Rb1 Rh1 Te2 (R-3m, rhombohedral) by PBEsol on HSE06 bands+SOC -> μn (directional avg., T = 300 K) 569.3 cm²/(V s), electron mobility (⊥ c, 300 K) 726.5 cm²/(V s), c-axis electron mobility at 300 K 255.0 cm²/(V s), hole mobility at 300 K averaged over x, y and z 97.08 cm²/(V s), μh in the basal plane at 300 K 139.6 cm²/(V s), out-of-plane (c-axis) hole mobility at 300 K 12.14 cm²/(V s)
ordered Ga0.5Al0.5As0.5Sb0.5 (P3m1, trigonal), -2.4% (0001) biaxial strain by PBEsol on HSE06 bands+SOC -> μn (directional avg., T = 300 K) 279.9 cm²/(V s), average electron mobility μe parallel to the strain plane at 300 K 245.0 cm²/(V s), 300 K electron mobility, perpendicular to the plane of strain 349.8 cm²/(V s), hole mobility at 300 K averaged over x, y and z 1454 cm²/(V s), μh (strain-plane average, 300 K) 2033 cm²/(V s), hole mobility perpendicular to the strained plane at 300 K 295.7 cm²/(V s)
MgTiRhGa (F-43m) by PBEsol on HSE06 bands+SOC -> μn (directional avg., T = 300 K) 36.50 cm²/(V s), hole mobility at 300 K averaged over x, y and z 29.42 cm²/(V s)
Sc2InGaN4 (Cmmm) by PBEsol on HSE06 bands+SOC -> μn (directional avg., T = 300 K) 1408 cm²/(V s)
ordered Zn0.5Cd0.5S0.5Se0.5 (Pmm2, orthorhombic) by PBEsol on HSE06 bands+SOC -> μn (directional avg., T = 300 K) 517.4 cm²/(V s), hole mobility at 300 K averaged over x, y and z 61.95 cm²/(V s)
RuGa2 (Fddd) by PBEsol on HSE06 bands+SOC -> μn (directional avg., T = 300 K) 13.65 cm²/(V s), hole mobility at 300 K averaged over x, y and z 692.5 cm²/(V s); vs expt.: hole mobility = 129 cm²/(V s) (polycrystal, 95% dense, 1.1e+18 carriers per cm³, 300 K, Hall mobility, Hall effect)
zinc-blende MgSe (F-43m, cubic), [001], [110] shear strain component = +1.2% by PBEsol on HSE06 bands+SOC -> μn (directional avg., T = 300 K) 317.3 cm²/(V s), hole mobility at 300 K averaged over x, y and z 17.74 cm²/(V s)
Li1 Na1 Se2 Zn1 (P3m1, trigonal) by PBEsol on HSE06 bands+SOC -> μn (directional avg., T = 300 K) 241.8 cm²/(V s), electron mobility (⊥ c, 300 K) 264.9 cm²/(V s), c-axis electron mobility at 300 K 195.7 cm²/(V s)
Ca1 Se3 Sr2 (P-3m1, trigonal) by PBEsol on HSE06 bands+SOC -> μn (directional avg., T = 300 K) 54.91 cm²/(V s), electron mobility (⊥ c, 300 K) 54.76 cm²/(V s), c-axis electron mobility at 300 K 55.20 cm²/(V s)
Si5 Sn1 (P3m1, trigonal) by PBEsol on HSE06 bands+SOC (remark: doubtful) -> μn (directional avg., T = 300 K) 756.7 cm²/(V s), electron mobility (⊥ c, 300 K) 819.6 cm²/(V s), c-axis electron mobility at 300 K 630.8 cm²/(V s), average electron mobility μe parallel to the strain plane at 300 K 819.6 cm²/(V s), 300 K electron mobility, perpendicular to the plane of strain 630.8 cm²/(V s), hole mobility at 300 K averaged over x, y and z 1904 cm²/(V s)
Al1 As3 Ga2 (P3m1, trigonal) by PBEsol on HSE06 bands+SOC -> μn (directional avg., T = 300 K) 5786 cm²/(V s), electron mobility (⊥ c, 300 K) 6092 cm²/(V s), c-axis electron mobility at 300 K 5175 cm²/(V s), hole mobility at 300 K averaged over x, y and z 314.5 cm²/(V s), μh in the basal plane at 300 K 330.7 cm²/(V s), out-of-plane (c-axis) hole mobility at 300 K 282.1 cm²/(V s)
Al1 B1 N2 (R3m, rhombohedral), pressurized to 3 GPa by PBEsol on HSE06 bands+SOC -> μn (directional avg., T = 300 K) 284.1 cm²/(V s), electron mobility (⊥ c, 300 K) 235.4 cm²/(V s), c-axis electron mobility at 300 K 381.4 cm²/(V s), hole mobility at 300 K averaged over x, y and z 42.15 cm²/(V s), μh in the basal plane at 300 K 57.01 cm²/(V s), out-of-plane (c-axis) hole mobility at 300 K 12.44 cm²/(V s)